Computed values

Al2CuAgTe4 in I-4, tetragonal / PBEsol (remark: without LO-TO splitting) / highest zone-center phonon 317 cm⁻¹
Ga3AlBAs5 in Imm2 / r2SCAN (remark: without LO-TO splitting) / highest zone-center phonon 575 cm⁻¹
Sc<sub>4</sub>Sb<sub>3</sub>Se in Cmmm / PBEsol (remark: without LO-TO splitting) / highest zone-center phonon 251 cm⁻¹
AgLiF<sub>2</sub> in P6<sub>3</sub>/mmc / r2SCAN+D4 (remark: without LO-TO splitting) / highest zone-center phonon 580 cm⁻¹
RhNb in P4/mmm, +1.6% (100) biaxial strain / SevenNet-l3i5 (machine-learned potential) (remark: without LO-TO splitting) / highest zone-center phonon 151 cm⁻¹
TiZrCu2 in P4mm, on the lattice of HfZrCu2 / HSE06 (remark: without LO-TO splitting) / highest zone-center phonon 245 cm⁻¹
MgScTa in I4mm, on the lattice of MgScZr / PET-MAD-S 1.6 (machine-learned potential) (remark: without LO-TO splitting) / highest zone-center phonon 201 cm⁻¹
Cs4TeSeS4 in #8 / HSE06 (remark: without LO-TO splitting) / highest zone-center phonon 391 cm⁻¹
ZrAgAl in P-6m2, +1.5% uniaxial strain along [0001], other dimensions held / SOGGA (remark: without LO-TO splitting) / highest zone-center phonon 316 cm⁻¹
CdAg<sub>3</sub> in Pm-3m, same cell size and shape as Ag<sub>3</sub>In / r2SCAN (remark: without LO-TO splitting) / highest zone-center phonon 142 cm⁻¹
PtSe in R3m, +2% biaxial strain in the (0001) plane / PET-OMAD-S (machine-learned potential) (remark: without LO-TO splitting) / highest zone-center phonon 215 cm⁻¹
GaZn<sub>2</sub>Ti<sub>3</sub> in Cmmm / HSE06 (remark: without LO-TO splitting) / highest zone-center phonon 280 cm⁻¹
Pd<sub>2</sub>MgCa<sub>2</sub> in Immm, +2.4% (001) biaxial strain / PBEsol (remark: without LO-TO splitting) / highest zone-center phonon 259 cm⁻¹
VRhBa<sub>2</sub>O<sub>6</sub> in Fm-3m / LDA (remark: without LO-TO splitting) / highest zone-center phonon 729 cm⁻¹
CdHgZn2Te4 in Cm, +2% uniaxial strain along [100], other dimensions held / r2SCAN (remark: without LO-TO splitting) / highest zone-center phonon 167 cm⁻¹
InNi<sub>3</sub>C in Pm-3m / SevenNet-l3i5 (machine-learned potential) (remark: without LO-TO splitting) / highest zone-center phonon 494 cm⁻¹
Ag<sub>2</sub>SrSiSSe<sub>3</sub> in P1 / r2SCAN (remark: without LO-TO splitting) / highest zone-center phonon 494 cm⁻¹
Fe<sub>2</sub>Sr<sub>2</sub>OSe<sub>2</sub>F<sub>2</sub> in I4/mmm, 4 GPa / MACE-MPA-0 (machine-learned potential) (remark: without LO-TO splitting) / highest zone-center phonon 440 cm⁻¹
4H-Ge in P63/mmc, +2.4% biaxial strain in the (11-20) plane / r2SCAN (remark: without LO-TO splitting) / highest zone-center phonon 285 cm⁻¹; vs experimental value: unstrained Ge (diamond cubic, Fd-3m): highest zone-centre phonon 300.5 cm⁻¹ (300 K, micro-Raman spectroscopy)
Au<sub>2</sub>Pd<sub>3</sub>Zr in Cmmm, +1% (001) biaxial strain / EAM (force field) (remark: without LO-TO splitting) / highest zone-center phonon 199 cm⁻¹
LaFClI in R3m / rVV10 (remark: without LO-TO splitting) / highest zone-center phonon 299 cm⁻¹
In<sub>8</sub>As<sub>5</sub>Sb<sub>3</sub> in R3m / r2SCAN (remark: without LO-TO splitting) / highest zone-center phonon 219 cm⁻¹
SnCdPb<sub>2</sub>Se<sub>4</sub> in R3m, -1.6% uniaxial deformation along [0001] / r2SCAN (remark: without LO-TO splitting) / highest zone-center phonon 159 cm⁻¹
B19 PtTi / r2SCAN (remark: without LO-TO splitting) / highest zone-center phonon 256 cm⁻¹